Calculations on K2HgO2 (I4/mmm) (-1% uniaxial strain along [110]) with PBEsol yield a unit-cell edge length a of 3.875 Å, a c of 13.97 Å, a density of 4.920 g/cc, an average nearest-neighbour interatomic distance of 2.242 Å, a shortest center-to-vertex distance in the O coordination polyhedron of 1.981 Å and a maximum distance from O to its first-shell neighbors of 1.981 Å. In the lab, unstrained K2HgO2 (I4/mmm) shows a = 3.928, c = 13.88 Å (diffraction).
With PBEsol, we obtain for half-Heusler TaFeSb (F-43m) a unit-cell edge length a of 5.888 Å, a density of 11.67 g/cc, an average nearest-neighbour interatomic distance of 2.550 Å, a shortest center-to-vertex distance in the Ta coordination polyhedron of 2.550 Å and a maximum distance from Ta to its first-shell neighbors of 2.550 Å. As measured, it has a = 5.938 Å (cubic half-Heusler, ceramic, powder XRD).
With PBEsol, we obtain for Li2TaSbO6 (R3) (+1.2% biaxial strain in the (11-20) plane) a unit-cell edge length a of 5.179 Å, a c of 13.85 Å, a density of 6.449 g/cc, an average nearest-neighbour interatomic distance of 1.973 Å, a shortest center-to-vertex distance in the O coordination polyhedron of 1.956 Å and a maximum distance from O to its first-shell neighbors of 2.043 Å.
With r2SCAN, we obtain for HfNbNO3 (P21) (-1.5% biaxial strain in the (001) plane) a unit-cell edge length a of 4.970 Å, a unit-cell parameter b of 5.003 Å, a c of 5.335 Å, a density of 8.440 g/cc, an average nearest-neighbour interatomic distance of 1.996 Å and a shortest center-to-vertex distance in the Nb coordination polyhedron of 1.925 Å.
With r2SCAN, we obtain for TiNiSi4 (Amm2) a unit-cell edge length a of 3.583 Å, a unit-cell parameter b of 3.534 Å, a c of 12.55 Å, a density of 4.576 g/cc and an average nearest-neighbour interatomic distance of 2.441 Å.
Calculations on ordered SrHf0.5Ti0.5O3 (Amm2) with r2SCAN yield a unit-cell edge length a of 7.951 Å, a unit-cell parameter b of 5.724 Å, a c of 5.768 Å, a density of 6.295 g/cc, an average nearest-neighbour interatomic distance of 2.078 Å and a maximum distance from Ti to its first-shell neighbors of 1.921 Å.
Calculations on wurtzite AlSb (P6_3mc) (+0.75% biaxial strain in the (0001) plane) with PBEsol yield a unit-cell edge length a of 4.382 Å, a c of 7.132 Å, a density of 4.165 g/cc, an average nearest-neighbour interatomic distance of 2.680 Å, a shortest center-to-vertex distance in the Al coordination polyhedron of 2.680 Å and a maximum distance from Al to its first-shell neighbors of 2.681 Å. When unstrained AlSb (F-43m) is measured, the density is 4.26 g/cm³ (300 K).
With r2SCAN, we obtain for PdAuAg6 (P4/mmm) (-3% uniaxial strain along [001]) a unit-cell edge length a of 4.137 Å, a c of 7.913 Å, a density of 11.66 g/cc, an average nearest-neighbour interatomic distance of 2.852 Å, a shortest center-to-vertex distance in the Au coordination polyhedron of 2.883 Å and a maximum distance from Au to its first-shell neighbors of 2.925 Å.